Computed values

Q: What does AFQMC on the volume (with the RPA's size correction) give for scandium niobate in I4_1md?
A: The AFQMC equilibrium volume is 11.80 A^3/atom, the ΔV/V (AFQMC − DFT) is -0.8 % and the B_AFQMC is 200 GPa.

Task: estimate the AFQMC on the volume (with the RPA's size correction) result for yttrium orthoaluminate in Pnma.
Answer: AFQMC equilibrium volume 10.21 A^3/atom, ΔV/V (AFQMC − DFT) 0.3 % and B_AFQMC 209 GPa
In experiments on it, the bulk modulus is 192 GPa. In experiments on YAlO3 (P63/mmc), the volume is 12.34 Å³/atom (diffraction).

Task: estimate the AFQMC on the volume (with the RPA's size correction) result for ScSbO4 in P2/c.
Answer: AFQMC equilibrium volume 11.54 A^3/atom, ΔV/V (AFQMC − DFT) -1.0 % and B_AFQMC 183 GPa

Task: estimate the AFQMC on the volume (with the RPA's size correction) result for MoW2N6 in P-62m.
Answer: AFQMC equilibrium volume 9.43 A^3/atom, ΔV/V (AFQMC − DFT) -0.7 % and B_AFQMC 337 GPa

Q: What does AFQMC on the volume (with the RPA's size correction) give for Y2MgAl4TiO12 in Pm?
A: The AFQMC equilibrium volume is 9.58 A^3/atom, the ΔV/V (AFQMC − DFT) is 0.2 % and the B_AFQMC is 210 GPa.

Task: estimate the AFQMC on the volume (with the RPA's size correction) result for Al2GeO5 in C2/c.
Answer: AFQMC equilibrium volume 9.07 A^3/atom, ΔV/V (AFQMC − DFT) 0.7 % and B_AFQMC 229 GPa

Task: estimate the AFQMC on the volume (with the RPA's size correction) result for calcite-type AlBO3 in R-3c.
Answer: AFQMC equilibrium volume 7.93 A^3/atom, ΔV/V (AFQMC − DFT) 0.3 % and B_AFQMC 221 GPa
When it is measured, the volume is 7.91 Å³/atom (diffraction) and the bulk modulus is 207.2 GPa (synchrotron powder XRD in a diamond anvil cell at room temperature).